Calculated properties

substrate-free Hf$_{0.5}$Zr$_{0.5}$O$_2$ film 8 cation layers thick, cut parallel to the (112) plane of the tetragonal P42/nmc crystal, indexed on a 3.6 × 3.6 × 5.2 Å cell, Hf and Zr in alternate planes, with 1 × (3 O replaced by 2 N) on each face per 37 Å² cell | HSE06 on r2SCAN+rVV10 geometries (remark: not checked against measurements; it may have no barrier to the lower form; only metastable; the k-mesh can miss a band edge) | higher of the two faces' vacuum levels minus the valence band edge energy: 5.97 eV | surface ionization potential on the side where the vacuum level lies lower: 5.89 eV | EA (higher-vacuum-level surface): 1.43 eV | EA (lower-vacuum-level face): 1.36 eV | calculated energy gap (counting any surface states): 4.54 eV
[Cu(C$_3$H$_6$NO$_3$)(H$_2$O)$_2$](aq), T-shaped, singlet, ligand bound by 1 amine N, protonated at alcohol O; ligand, in any protonation state: L-serinate | B3LYP-D4/C-PCM with 12 explicit outer waters | average distance from copper to the coordinated amino nitrogen: 1.981 Å | average Cu–OH₂ bond length: 2.136 Å | number of hydrogen bonds accepted from the solute by outer-shell water molecules: 3 | hydrogen-bond number N$_{HB}$ (donor: outer waters, acceptor: solute): 7
dissociation of gaseous GeH$_2$Cl⁺ into GeH$_2$ and Cl⁺ | ωB97M-V//ωB97X-D3(BJ) (remark: not checked against measurements) | ΔE$_{diss}$(0 K): 8.02 eV
Mg$_4$Rh$_7$P$_6$ [Im-3m] | r²SCAN | cell parameter a: 7.850 Å [measured: a = 7.841 Å (X-ray diffraction)]
a free-standing (100) film of 6 cation layers cut from polar orthorhombic (Pca21) ZrO2, polar axis c, 1×2 cell, bare, doped with 1 Al for Zr and 1 interstitial H per 51 Å² cell, dopants in the outermost cation layer | r2SCAN+rVV10 (remark: not checked against measurements; the doped film is only metastable) | solution energy E$_{sol}$ of Al from corundum and H$_2$O, with release of monoclinic ZrO$_2$: -1.042 eV per Al | doping-induced change in the vacuum level difference (dopant-side surface minus opposite surface): -0.01 eV
gas-phase reaction Al2I6 → 2 AlI3 | RPBE//PBE0-D3(BJ) (remark: not checked against measurements) | dissociation enthalpy (T = 298 K): 53.1 kJ mol⁻¹
SiFI3 adsorbed on Si-terminated C49-TiSi2(021) (axes a < c < b) | optB88-vdW//rev-vdW-DF2 (remark: the same calculation in rev-vdW-DF2 missed its lab check on binding energies; some starts fell apart, so it may be short-lived) | G$_{ads}$ (harmonic), 10 Pa, 200 °C: 0.65 eV | G$_{ads}$ (harmonic), 10 Pa, 300 °C: 0.92 eV | G$_{ads}$ (harmonic), 10 Pa, 400 °C: 1.19 eV
t-phase ZrO$_2$ (P42/nmc) with 6.25% Lu (cation-site basis) and 1.56% compensating O vacancies (O-site basis), clamped to the polar phase's (001) plane at -2% biaxial strain, in its own lowest orientation, one quasi-random Zr30Lu2O63 cell | GGA-PBEsol (remark: not checked against measurements) | calculated energy gap (counting any defect levels): 3.78 eV
ZnInGaO$_4$ [R3m], Pt$_\text{In}$ center, with the pure elements as reservoirs | HSE (remark: a lower state may be missing; a hybrid suits this metal reservoir poorly; not checked against measurements) | defect formation energy at mid-gap: 2.26 eV | lowest-formation-energy charge state at midgap: 1 e | ΔE$_f$(q = +1) with the Fermi energy at the VBM: 0.74 eV
a single Cu adatom on Cu(111) with Zr in a quarter of its top layer | transition-state theory on PBEsol with r2SCAN+rVV10's prefactor (remark: not checked against measurements; the added element's arrangement is assumed; the prefactor is assumed, and may be tenfold off) | Γ$_{ex}$ per path for adatom exchange with a surface atom at 25 °C: 2.7 s⁻¹ | Γ$_{ex}$ per path for adatom exchange with a surface atom at 100 °C: 800 s⁻¹ | Γ$_{ex}$ per path for adatom exchange with a surface atom at 250 °C: 530000 s⁻¹ | Γ$_{ex}$ per path for adatom exchange with a surface atom at 400 °C: 1.9e+07 s⁻¹
diamond cubic Si [Fd-3m], O$_\text{i}$-Pt$_\text{Si}$, charge +1, spin 1/2, about Cs symmetry, nucleus: Pt with 4 Si at 2.33 to 2.37 Å, part of the defect and with the most spin | DD-PBE0 on HSE06 geometries (remark: transition-metal guests' couplings missed their lab check; probably depends on the cell's size; much of the isotropic part may be the PAW potential's error; the orbital term is left out, and may be large) | ¹⁹⁵Pt isotropic hyperfine constant: -231 MHz
loss of CO from RhBr(CO)$_2$ to give RhBr(CO) in the gas phase | B2GP-PLYP-D3(BJ)//ωB97X-D3(BJ) (remark: not checked against measurements) | 0 K bond dissociation energy: 2.13 eV